ε-InSe (P-6m2), sheet, 3 layers; PBE+D3(BJ); calculated smallest direct gap: 0.840 eV [lab value: InSe (P-6m2): optical gap = 1.9 eV (film, 2 layers, 300 K, photoluminescence)]
C1 P4 Zr4 (#139), (100)-oriented surface, film thickness 9.2 Å; HSE06+D3(BJ); calculated smallest direct gap: 0.209 eV
S7 Se3 Sn5 (#8); PBE+D3(BJ); calculated smallest direct gap: 0.997 eV
In2 O6 W1 (#136), (001)-oriented surface, film thickness 4.8 Å; HSE06; calculated smallest direct gap: 2.383 eV
MgZnO2 (P3m1), (11-20) surface, 9.8 Å film; HSE06@PBE; calculated smallest direct gap: 3.871 eV [lab value: MgZnO2 (alloy, P63mc): band gap = 4.5 eV (film)]
S2 W1 (#194), atomically thin sheet, 1L nanosheet; HSE06; calculated smallest direct gap: 2.434 eV [lab value: bulk S2 W1 (P63/mmc): smallest direct gap = 2.0 eV (300 K, A exciton transition energy, exciton binding not added)]
B2 N1 P1 (#156), (11-20)-oriented surface, film thickness 7.2 Å; HSE06@PBE; calculated smallest direct gap: 2.074 eV
3R-MoSSe, atomically thin sheet, 2L; rVV10; calculated smallest direct gap: 1.188 eV